First-principles data

- MnMgRb2F6 [P4/mmm]: DD-r2SCANH (remark: not the ground state) theoretical widest gap near the Fermi level 8.490 eV, theoretical gap between filled and empty levels 8.490 eV, largest spin moment on one atom 4.493 μB
- ZnCdMg2Se4 [P3m1], neutral interstitial O, cell size N_atoms = 32: AK13 theoretical widest gap near the Fermi level 2.708 eV, theoretical gap between filled and empty levels 2.708 eV
- In5P2AsSb2 [F222]: HISS theoretical widest gap near the Fermi level 0.628 eV, theoretical gap between filled and empty levels 0.628 eV
- Sr2YAgSe4 [P2/m]: DD-RSH-CAM theoretical widest gap near the Fermi level 1.995 eV, theoretical gap between filled and empty levels 1.995 eV
- Zn7S4Se3 [R3m]: HSE theoretical widest gap near the Fermi level 2.554 eV, theoretical gap between filled and empty levels 2.554 eV
- TiSi3O8 [P3], neutral missing O atom (site 4 of 4), cell size N_atoms = 36: HSE theoretical widest gap near the Fermi level 5.455 eV, theoretical gap between filled and empty levels 5.455 eV
- HgCd3Se4 [Pm]: r²SCAN theoretical widest gap near the Fermi level 0.584 eV, theoretical gap between filled and empty levels 0.584 eV
- orthorhombic MnCsO4 [Pnma], Mn-site Fe, 1-in-4 replacement: GGA-PBEsol (remark: doubtful) theoretical widest gap near the Fermi level 1.277 eV
- B3 LiCl: B3PW91 theoretical widest gap near the Fermi level 7.802 eV, theoretical gap between filled and empty levels 7.802 eV; vs lab value: LiCl (Fm-3m): band gap = 9.4 eV
- Zn4HgMgS6 [P3m1], neutral Hg-on-Zn antisite (site 1 of 4), cell size N_atoms = 36: mBJ theoretical widest gap near the Fermi level 2.109 eV, theoretical gap between filled and empty levels 2.109 eV
- PbPdTi [F-43m]: HSE theoretical widest gap near the Fermi level 0.605 eV, theoretical gap between filled and empty levels 0.605 eV
- Rb6HgS4 [P63mc], Br substituting for S (8-fold site), 1 in 16: HSE theoretical widest gap near the Fermi level 2.167 eV, largest spin moment on one atom 0.026 μB
- thortveitite (Sc2Si2O7) [C2/m], Si-site Ru, 1-in-8 replacement: r2SCAN+D3(BJ) (remark: doubtful) theoretical widest gap near the Fermi level 1.930 eV
- CdB2GeO6 [R-3], Sb substituting for Cd, 1 in 4: GGA-PBEsol theoretical widest gap near the Fermi level 3.077 eV, theoretical gap between filled and empty levels 0.000 eV
- CuK2RbCs2Sb2 [R-3m], Rb-site Ba, 1-in-4 replacement: TPSS theoretical widest gap near the Fermi level 1.091 eV, theoretical gap between filled and empty levels 0.000 eV
- Al2GaInO6 [R3m], Ga-site Mg, 1-in-4 replacement: GGA-PBEsol theoretical widest gap near the Fermi level 2.530 eV, theoretical gap between filled and empty levels 0.000 eV